Calculated properties

According to r2SCAN meta-GGA, Mg2 Na3 S6 U1 (space group C2/m) has a mean electron effective mass of 7.70 m_e.
According to r2SCAN meta-GGA, ordered ZrAs0.5P0.5 (space group P6_3/mmc) has a volume of 19.5 Å³/atom.
At the r2SCAN meta-GGA level, Au1 Ca3 (space group Pnma) shows a states at the Fermi level of 0.87 per eV per atom.
At the r2SCAN+U level, Ni3 O24 P6 Sn2 V1 (space group R3) shows a formation energy of -2.13 eV/atom.
According to r2SCAN meta-GGA, Al1 Au2 Zn1 (space group Cm) has a nearest neighbours (Au–Zn) of 2.60 Å and a nearest neighbours (Au–Al) of 2.63 Å.
According to r2SCAN meta-GGA, C2 Nb4 Sb1 Sn1 (space group P-6m2) has a mean Bader basin volume (Nb) of 13.7 Å³, a mean Bader basin volume (Sn) of 24.7 Å³, a mean Bader basin volume (C) of 11.9 Å³ and a mean Bader basin volume (Sb) of 24.3 Å³.
At the r2SCAN meta-GGA level, WNi9Sn2 (space group P4/mmm) shows a mean Bader basin volume (W) of 13.5 Å³, a mean Bader basin volume (Ni) of 11.5 Å³ and a mean Bader basin volume (Sn) of 15.0 Å³.
According to r2SCAN meta-GGA, Cs1 F6 Sb1 (space group R-3m) has a volume of 18.9 Å³/atom. As measured, Cs1 F6 Sb1 (R-3) has a volume of 18.62 Å³/atom (diffraction).